Q: What does HSE06 hybrid DFT give for La5YNi4Au4 [P-1]?
A: The electronic DOS in a window of about ±0.4 eV centered on the Fermi energy is 0.559 states/eV per atom and the mixing enthalpy with respect to C2/m La3Ni2Au2 and C2/m Y3Ni2Au2 is 9.218 meV atom⁻¹.

Task: estimate the SevenNet-0 (machine-learned potential) result for tetragonal Ga2GeS [#122].
Answer: elastic modulus C44 7.93 GPa, polycrystalline Poisson's ratio ν (Hill average) 0.408, polycrystalline P-wave velocity 3.454 km s⁻¹, speed of sound (shear waves, polycrystal) 1.361 km s⁻¹ and Debye temperature (elastic) 161.7 K

Task: estimate the DFT (PBEsol) result for orthorhombic CaB4 [#62].
Answer: formation energy per atom -0.35 eV atom⁻¹

Q: What does BEEF-vdW give for H_O (site 4 of 5) in pseudowollastonite-type SrSiO3 (sublattice concentration 1/18) (remark: doubtful: it includes the strain energy of another functional's geometry)?
A: The substitutional energy is 7.05 eV.

Q: What does DFT-LDA give for a freestanding sheet of rhombohedral ordered Hf0.75Zr0.25S2 [#166] (2L)?
A: The IP is 6.53 eV.

Task: estimate the rev-vdW-DF2 result for VRuCoGa [P4mm].
Answer: magnetic moment per atom 0.21 μB/atom
As measured, VRuCoGa (alloy, Pm-3m) has a saturation moment per atom of 0.21 μB (5 K, VSM magnetisation isotherm up to 40 kOe).

Task: estimate the HSE06 hybrid DFT result for Vac_Ba^0 (site 2 of 2) in monoclinic Ba3Zn4Ge2 [#12] (27-atom supercell, referenced to the pure elements) (remark: doubtful: it includes the strain energy of another functional's geometry).
Answer: energy of formation 2.56 eV

Task: estimate the DFT (PBEsol) result for Cl_B (site 1 of 3) in monoclinic Ta3W3B4 [#8] (sublattice concentration 1/12).
Answer: electronic DOS in a window of about ±0.4 eV centered on the Fermi energy 0.390 states/eV per atom

Task: estimate the HSEsol result for the (10-11) rhombohedral Ti2Se3 surface [#167] (slab thickness = 7.8 Å).
Answer: conduction band minimum below the vacuum level 4.53 eV

Q: What does r2SCAN meta-GGA give for tetragonal ordered Ge0.375Si0.625 [#121]?
A: The unit-cell parameter a is 5.519 angstrom and the length of lattice vector c is 11.04 angstrom.

Q: What does r2SCAN+rVV10 give for monoclinic CuWS4 [#15]?
A: The Cu–neighbour distance averaged over the 4 closest atoms is 2.255 angstrom.

Task: estimate the TM result for the (110) surface of ZrMoO4 [I41/amd] (8.8 Å film).
Answer: IP 3.94 eV

Task: estimate the HSE06 hybrid DFT result for Au_Sn^0 (8-fold site) in triclinic Ca3Au8Sn3 [#2] (28-atom supercell, referenced to the pure elements) (remark: doubtful: it includes the strain energy of another functional's geometry).
Answer: energy of formation 0.27 eV

Q: What does PBEsol+DMFT give for the (110) surface of Mn2IrAl [F-43m] (8.3 Å film)?
A: The theoretical VBM–CBM gap is 0.00 eV.

Task: estimate the r2SCAN meta-GGA result for orthorhombic Ta6MnFeIr8 [#71].
Answer: electronic DOS in a window of about ±0.4 eV centered on the Fermi energy 0.521 states/eV per atom, spin polarization around the Fermi energy 2.81 %, largest atomic spin magnetic moment 2.900 μB and mixing enthalpy with respect to Cmmm Ta3MnIr4 and Cmmm Ta3FeIr4 0.687 meV atom⁻¹

Task: estimate the DFT-LDA result for the (100) tetragonal InBi surface [#129] (slab thickness = 7.3 Å) (remark: doubtful).
Answer: work function 4.28 eV

Task: estimate the r2SCAN+SOC result for Ag_Ti in tetragonal TiAl2 [#141] (sublattice concentration 1/8) (remark: doubtful: it includes the strain energy of another functional's geometry).
Answer: substitutional energy 1.85 eV

Q: What does HSE06 hybrid DFT give for orthorhombic TiTaCr [#74]?
A: The volume is 15.2 Å³/atom.

Task: estimate the SevenNet-l3i5 (machine-learned potential) result for Vac_Pd^0 in tetragonal RhPd2Cu5 [#139] (32-atom supercell, referenced to the pure elements).
Answer: energy of formation 1.29 eV

Task: estimate the TM result for a thin (001)-oriented layer of RhSb (thickness ≈ 10 Å) (remark: doubtful).
Answer: electronic DOS in a window of about ±0.2 eV centered on the Fermi energy 0.406 states/eV per atom

Q: What does DFT (PBEsol) give for the (001) orthorhombic Sc2Se3 surface [#70] (slab thickness = 17.1 Å)?
A: The conduction band minimum below the vacuum level is 4.51 eV.

Q: What does r2SCAN meta-GGA give for cubic Pd6Zn2B [#225]?
A: The unit-cell parameter a is 7.966 angstrom, the ρ_calc is 10.25 g/cm^3, the mean nearest-neighbor separation is 2.213 angstrom and the separation of the closest pair of atoms is 2.040 angstrom.

Task: estimate the r2SCAN+rVV10 result for monoclinic CoRhTe2Br2 [#6] (remark: doubtful).
Answer: electron band mass 0.55 m_0

Q: What does HSEsol give for Zr_Hf in 1T-HfTe2 [#164] (sublattice concentration 1/9)?
A: The electronic DOS in a window of about ±0.4 eV centered on the Fermi energy is 0.144 states/eV per atom.

Task: estimate the DFT (PBEsol) result for In_Ti in tetragonal TiSnS4 [#82] (sublattice concentration 1/5).
Answer: substitutional energy 3.04 eV

Q: What does mTASK give for the (100) triclinic LaCoN3 surface [#2] (slab thickness = 16.2 Å)?
A: The conduction band minimum below the vacuum level is 1.43 eV.

Task: estimate the DFT (PBEsol) result for Vac_Sb^0 (3-fold site) in trigonal Ca3Cu2Mn2Sb4 [#164] (33-atom host supercell).
Answer: average outward relaxation of the first-neighbor shell around the defect -0.104 angstrom and maximum change in position of a host atom 0.104 angstrom

Task: estimate the HSE06+D3(BJ) result for Vac_Se^0 (site 3 of 3) in trigonal ordered GaTe0.5Se0.5 [#156] (36-atom host supercell).
Answer: theoretical widest DOS gap near the Fermi level E_F 0.555 eV and theoretical E_LUMO − E_HOMO 0.555 eV
Experimentally, GaTe0.5Se0.5 (alloy, monoclinic, C2/m) has a band gap of 1.8 eV (nanostructure, photoluminescence).

Task: estimate the DFT (PBEsol) result for orthorhombic CuAgSb2S4 [#31].
Answer: electron band mass 0.57 m_0

Task: estimate the HSE06 hybrid DFT result for Ge_As (next to 3 Ga and 1 In) in triclinic In3Ga4As2Sb5 [#1] (sublattice concentration 1/4).
Answer: theoretical E_LUMO − E_HOMO 0.000 eV

Q: What does BEEF-vdW give for Sc_Sn in ilmenite CdSnO3 [#148] (sublattice concentration 1/8)?
A: The cell spin magnetic moment is 0.999 μB and the largest atomic spin magnetic moment is 0.096 μB.

Q: What does AM05 give for La_Ba in rhombohedral Ba3NiO4 [#167] (sublattice concentration 1/12) (remark: doubtful: it includes the strain energy of another functional's geometry)?
A: The substitutional energy is -1.51 eV.